First-principles data

crystal; symmetry; case; lab value; functional; remark; result
Nb2C; -; film, in (10-10) orientation,, about 8 Å thick; -; DFT-PBE; -; density of states within about 0.2 eV of the Fermi energy 0.879 states/eV per atom
NiCo5Ru; Cm; (010)-oriented surface, 5.1 Å film; -; DFT-PBE; -; specific surface energy 2.42 J/m2
CuRu2Ti; P4/mmm; (110)-oriented surface, 4.3 Å film; -; DFT-PBEsol; -; density of states within about 0.2 eV of the Fermi energy 0.942 states/eV per atom
Ge2SSe; Cm; (010)-oriented surface, 7.7 Å film; Ge2SSe (alloy, Pnma): ionisation energy = 5.6 eV (XPS); DFT-PBEsol; -; VBM depth below vacuum 4.90 eV
Ga3As2Sb; I-4m2; (100)-oriented surface, 4.1 Å film; -; DFT-HSE06; -; VBM depth below vacuum 5.22 eV
NiRu; P4/mmm; (110)-oriented surface, 7.3 Å film; -; DFT-r2SCAN; -; "average nearest-neighbour interatomic distance 2.484 Å; distance between the top and bottom atomic planes of the slab 5.331 Å; closest atom–atom distance 2.466 Å"
SnSi7Ge8; P1; neutral vacancy on the Si sublattice (site 5 of 7), 32-atom cell, from the pure elements; -; PET-OMat-S (machine-learned potential); -; ΔE_f 2.55 eV
VTiO4; Cmmm; neutral vacancy on the Ti sublattice, 24-atom cell; -; DFT-PBE; doubtful: the average over energy may be far from the value at the Fermi level itself, and can even change the other way; density of states within about 0.4 eV of the Fermi energy 0.053 states/eV per atom
Nb2Li16N8O; R-3; neutral vacancy on the N sublattice (site 1 of 2), 27-atom cell; -; DFT-PBEsol; -; calculated occupied-unoccupied gap 0.000 eV
MoWO6; P4/nmm; substitutional N impurity at the O site (next to 1 W), 1 in 24; -; optB88-vdW; -; "net spin magnetization integrated over the cell 1.015 Bohr magnetons; maximum atom-resolved spin moment 0.614 Bohr magnetons"
α-Pd3Nb; -; (100)-oriented surface, 7.8 Å film; -; DFT-PBEsol; -; electron work function 4.77 eV
AlGa3N2As2; P3m1; neutral vacancy on the As sublattice (next to 3 Al and 1 Ga), 32-atom cell, from the pure elements; -; vdW-DF-C09; doubtful: it includes the strain energy of another functional's geometry; ΔE_f 1.76 eV
InSc6N7; Immm; -; -; DFT-PBE; -; "cell length a 3.220 Å; lattice parameter b 4.547 Å; length of lattice vector c 22.48 Å"
SnPbSe2; R-3m; (11-20)-oriented surface, 8.5 Å film; -; DFT-PBEsol; -; "average nearest-neighbour interatomic distance 2.782 Å; distance between the top and bottom atomic planes of the slab 6.354 Å; closest atom–atom distance 2.750 Å"
In5GaBAlP8; Pm; -; -; DFT-PBEsol; -; CBM effective mass 0.22 m_0
Ni2GeSi; P21/m; -; -; DFT-PBEsol; doubtful: it includes the strain energy of another functional's geometry; heat of formation -0.47 eV per atom